Computed values

## Au3CuPa2 [Fmmm]
PBEsol results
density: 16.14 g/cm3
decomposition energy (negative if stable): 8 meV atom⁻¹
total DOS at the Fermi energy: 0.89 per eV per atom

## TiMnO3-I
r2SCAN+U results
average volume per atom: 10.9 Å³ per atom
experiment: volume 10.89 Å³/atom (diffraction)